DFT results

Formula, Space group, Case, Method, Remark, Result, experiment
Ga2In4P5As, #156, +1.5% uniaxial deformation along [1-100], HSE06, -, "theoretical Eg (direct) 0.834 eV; strain-induced change in total energy 1.753 meV/atom; uniaxial stress (+ tensile, − compressive) 1.587 GPa", -
Au2SrBaS2F2, #99, -, DD-r2SCANH, -, theoretical Eg (direct) 1.607 eV, -
Ca2MgSi2O7, P-421m, -, HSE06, -, theoretical Eg (direct) 6.763 eV; median of the optical transition energies 13.26 eV, -
Zn3PbSSe3, #25, -, LDA, -, theoretical Eg (direct) 1.417 eV, -
Pb4STe3, #123, -1% uniaxial deformation along [001], r2SCAN, -, theoretical Eg (direct) 0.464 eV, -
C6H9NO4S, #14, -, HSEsol, -, theoretical Eg (direct) 4.903 eV, -
Ca8Te3SeF8, #12, with the lattice vectors of Ca8Te3SeH8, HSE06, -, theoretical Eg (direct) 2.611 eV, -
moissanite-6H (SiC), -, -, HSE06, -, theoretical Eg (direct) 4.159 eV; direction-averaged hole mass mh (harmonic mean) 0.585 m_0; median of the optical transition energies 8.901 eV, "hole mass = 1 m_e (6H); SiC (3C, F-43m): smallest direct gap = 6.0 eV (298 K)"
CsPbInBr5Cl, P1, -, AM05, -, theoretical Eg (direct) 2.869 eV, -
chalcopyrite GaCuTe2, -, -, evGW@r2SCAN, -, theoretical Eg (direct) 1.181 eV, band gap = 1.23 eV (chalcopyrite)
Rb2PbSe2O8, R-3m, -, evGW0@r2SCAN, -, theoretical Eg (direct) 6.684 eV, -
CdHg3Mg4S2Se6, Cm, -1% uniaxial strain along [010], N12-SX, -, theoretical Eg (direct) 1.171 eV, -
AsFCl2, #8, external pressure of 4 GPa, PBEsol+D3(BJ), -, theoretical Eg (direct) 2.900 eV, -
ZnCd3S3Te, #156, external pressure of 4 GPa, TASK, -, theoretical Eg (direct) 1.125 eV, -
BiAu2Ba4P, #47, -, PBE0-1/3, -, theoretical Eg (direct) 1.569 eV, -
AlIn7N8, #8, external pressure of 8 GPa, HSE06@PBE, -, theoretical Eg (direct) 1.091 eV, -
stannite-type HgCu2SiTe4, -, external pressure of 1 GPa, r2SCAN0, -, theoretical Eg (direct) 1.673 eV, -
Sr2CN2Cl2, #164, -, PBEsol, -, theoretical Eg (direct) 3.627 eV, -
Sc2BiSbO6, R3, -, LMBJ, -, theoretical Eg (direct) 4.258 eV, -
GaCd2AgS4, #31, "under uniaxial strain of -3.6% in the [001] direction, other dimensions fixed", HSE06, -, theoretical Eg (direct) 2.407 eV, unstrained GaCd2AgS4 (Pmn21): band gap = 2.15 eV (300 K)
ZrPtSe3Te, #6, with the lattice vectors of HfZrSe3Te, HSE06, doubtful, theoretical Eg (direct) 0.436 eV, -
Sr4PBiS, #107, external pressure of 2 GPa, v2-sregTM, -, theoretical Eg (direct) 0.863 eV, -
AuCl3, #14, -, DD-PBE0, -, theoretical Eg (direct) 3.464 eV, -
Zn3Hg2MgTe6, #25, external pressure of 4 GPa, DSH+SOC, -, theoretical Eg (direct) 1.701 eV, -